At the PET-OMat (a learned potential that was trained on PBE), at its own relaxed structure and not DFT's level, SnTiNi<sub>2</sub> (Fm-3m) shows an E<sub>f</sub> of -0.4 eV/atom. In experiments on it, the formation enthalpy is -187 kJ/mol (298 K, direct reaction calorimetry).
At the PET-OMat (a learned potential that was trained on PBE), at its own relaxed structure and not DFT's level, CsCl-type RuSc shows an E<sub>f</sub> of -0.5 eV/atom. Experiment gives it a formation enthalpy of -89 kJ/mol (powder, direct synthesis calorimetry).